| Crystal | Symmetry | Case | Functional | Result | experiment |
|---|---|---|---|---|---|
| stannite ZnCu2SiTe4 | - | at 3 GPa | DFT-HSE06 | calculated smallest direct gap 1.295 eV | ZnCu2SiTe4 (tetragonal, I-42m) at ambient pressure: band gap 1.47 eV |
| rhombohedral potassium lithium phosphide K2LiP | #160 | - | HSEsol | calculated smallest direct gap 0.935 eV; hole mass (harmonic mean over directions) 0.547 m_e | - |
| β-plumbic oxide | - | +1% biaxial strain in the (110) plane | DFT-HSE06 | calculated smallest direct gap 0.313 eV; energy relative to the unstrained cell 3.509 meV/atom; mean in-plane stress, positive in tension 3.963 GPa | - |
| rhombohedral AlBN2 | #160 | +1.6% uniaxial strain along [0001], other dimensions held | M11 | calculated smallest direct gap 10.66 eV | - |
| Ge2STe3 | Cm | -0.8% biaxial strain in the (001) plane | r2SCAN+D3(BJ) | calculated smallest direct gap 0.243 eV | - |
| orthorhombic ordered Al0.75Ga0.25P0.5As0.5 | #38 | +1.6% uniaxial strain along [100] | HISS | calculated smallest direct gap 2.325 eV | - |
| rhombohedral bismuth phosphide BiP3 | #146 | - | GW (G0W0 from PBEsol) | calculated smallest direct gap 0.988 eV | - |
| rhombohedral ordered AlP0.25As0.25Sb0.5 | #160 | - | CAM-B3LYP+SOC | calculated smallest direct gap 3.613 eV; shear modulus (Hill average) 43.96 GPa; Young's modulus (Hill average) 108.8 GPa; elastic constant C11 132.6 GPa; elastic constant C12 38.39 GPa; elastic constant C13 32.89 GPa | - |
| rhombohedral ordered Mg0.4Zn0.6S0.2Se0.8 | #160 | - | DFT-PBEsol | calculated smallest direct gap 1.531 eV | - |
| monoclinic ordered Ag2ZrSe1.5S1.5 | #8 | - | PBEsol0+SOC | calculated smallest direct gap 2.182 eV | - |
| SrCdO2 | R-3m | - | DFT-r2SCAN | calculated smallest direct gap 2.655 eV | - |
| tetragonal ordered In0.5Al0.5P | #115 | at 0.5 GPa | r2SCAN+D3(BJ) | calculated smallest direct gap 1.741 eV | In0.5Al0.5P (zincblende random alloy, F-43m): smallest direct gap 2.6 eV (film, low-temperature optical absorption) |
| Rh4Bi4Se3S | R3 | - | rSCAN | calculated smallest direct gap 0.836 eV | - |
| tetragonal AuCs5O2Se | #123 | on the lattice of Cs5AuO2Te | evGW0@PBEsol | calculated smallest direct gap 2.538 eV | - |
| hexagonal barium monoselenide | #194 | - | DD-r2SCANH | calculated smallest direct gap 3.372 eV | BaSe (NaCl type, Fm-3m): smallest direct gap 3.66 eV (single crystal, 2 K, direct gap at X point) |
| rhombohedral CNH6F | #160 | +1.5% biaxial strain in the (0001) plane | DFT (LDA) | calculated smallest direct gap 6.478 eV | - |
| SrInF5 | P-1 | - | GW (G0W0 from HSE06) | calculated smallest direct gap 8.025 eV | - |
| InAl4N5 | Imm2 | -2% biaxial strain in the (001) plane | DFT-PBEsol | calculated smallest direct gap 2.151 eV | Al0.8In0.2N (alloy, P63mc): band gap 4.24 eV (film, along c, 300 K, spectroscopic ellipsometry) |
| SrCaCl2Br2 | P-1 | - | DFT-PBEsol | calculated smallest direct gap 4.976 eV | - |
| triclinic lutetium scandium sulfide Lu3ScS8 | #1 | - | DSH | calculated smallest direct gap 3.312 eV | - |
| NaCu3SSe | P3m1 | - | DFT-r2SCAN | calculated smallest direct gap 1.239 eV | - |
| tetragonal AlGa2NAs2 | #119 | at 10 GPa | SOGGA11 | calculated smallest direct gap 0.228 eV | - |
| Y2SnTe4 | C2/m | - | DFT-HSE06 | calculated smallest direct gap 1.489 eV | - |
| LaZrBiO6 | P312 | on the lattice of LaZrSbO6 | DFT-HSE06 | calculated smallest direct gap 3.850 eV | - |
| monoclinic ordered In0.25Al0.75N | #6 | +1% biaxial strain in the (010) plane | DFT-HSE06 | calculated smallest direct gap 3.200 eV | - |
| InGaAl2N4 | I-42m | +1.2% biaxial strain in the (001) plane | DFT-HSE06 | calculated smallest direct gap 3.100 eV | - |
| gamma-magnesium orthogermanate | - | - | DD-r2SCANH | calculated smallest direct gap 7.066 eV | Mg2GeO4 (spinel, Fd-3m): optical gap 5.1 eV (film, spectroscopic ellipsometry) |
| chalcopyrite cadmium germanium diphosphide | #122 | - | DFT-HSE06 | calculated smallest direct gap 1.667 eV | band gap 1.8 eV |
| MgCdO2 | R3m | at 4 GPa | evGW@r2SCAN | calculated smallest direct gap 2.802 eV | - |
| YAgS2 | Pmm2 | on the lattice of YAgSe2 | rSCAN | calculated smallest direct gap 1.146 eV | - |
| AlB3P2As2 | Cmm2 | on the lattice of AlB3P2Sb2 | DFT-HSE06 | calculated smallest direct gap 1.356 eV | - |
| chalcopyrite cadmium tin diarsenide | - | -1% biaxial strain in the (100) plane | DFT-HSE06 | calculated smallest direct gap 0.296 eV; energy relative to the unstrained cell 1.435 meV/atom; mean in-plane stress, positive in tension -0.773 GPa | unstrained CdSnAs2 (chalcopyrite, I-42d): band gap 0.26 eV (0 K) |